Compound  Space group  measured  Functional  Volume per atom [Å3/atom]
trigonal Ti2Hg4Te3S  No. 164  -  DFT-r2SCAN  27.1
trigonal Be2ZnN2  No. 164  -  DFT-r2SCAN  7.7
trigonal Ga8Pt5Cs  No. 164  -  DFT-r2SCAN  20.0
NaBaAgSiO4  P-42c  -  DFT-r2SCAN  14.4
zircon-type ZrSiO4  -  volume = 10.97 Å³/atom (diffraction)  DFT-r2SCAN  10.9
CaCu2ZrO4  Pbcm  -  DFT-r2SCAN  14.4
ZnBe4Se5  I-4  -  r2SCAN+rVV10  18.0
trigonal ScCu2YTeSe3  No. 156  -  DFT-HSE06  23.8
monoclinic Nb2SiTe4  No. 14  -  DFT-r2SCAN  27.5
trigonal Rh2Mn9Te9  No. 147  -  DFT-r2SCAN  23.2
tetragonal WNb2B2  No. 127  -  DFT-r2SCAN  12.3
trigonal PaLi2I6  No. 163  -  r2SCAN+rVV10  36.3
hexagonal ScCsTe2  No. 194  -  r2SCAN+rVV10  35.5
Ti33Ge2Si13  F222  -  DFT-r2SCAN  15.7
monoclinic CdCaGe2N4  No. 7  -  r2SCAN+rVV10  13.3
orthorhombic Sn3Zn3Sb6O16  No. 49  -  DFT-r2SCAN  15.8
orthorhombic TiS5  No. 63  -  r2SCAN+D4  20.4
orthorhombic Li2CsI3  No. 63  -  r2SCAN+rVV10  35.5
hexagonal Ga7Pd3La2  No. 187  -  DFT-r2SCAN  18.6
stannite Cu2CdGeSe4  I-42m  -  r2SCAN+rVV10  22.8
trigonal BiSiBO5  No. 144  -  DFT-r2SCAN  11.1
Ta2TcB2  Pnnm  -  DFT-r2SCAN  11.9
Ir10Pt2Au16Be10Cd2Al5  I4/m  -  DFT-r2SCAN  14.1
trigonal Zr4Ti2In2C3Bi2  No. 164  -  DFT-r2SCAN  19.2
orthorhombic MgCuSbO4  No. 74  -  DFT-r2SCAN  11.7
Ni9Pt28  R-3  -  DFT-r2SCAN  14.4
gamma-WFe2O6  -  volume = 10.59 Å³/atom (diffraction)  r2SCAN+U  10.6
tetragonal ZnAg15SiP15N32  No. 82  -  DFT-PBEsol  10.9
monoclinic Ga4Sc2O9  No. 12  -  DFT-r2SCAN  11.3
monoclinic Ta2Sc4C5  No. 12  -  DFT-r2SCAN  13.3
orthorhombic SnZr3O7  No. 59  -  DFT-r2SCAN  12.4
hexagonal Pd3Nb  No. 194  Pd3Nb (I4/mmm): volume = 15.01 Å³/atom (diffraction)  DFT-PBEsol  15.0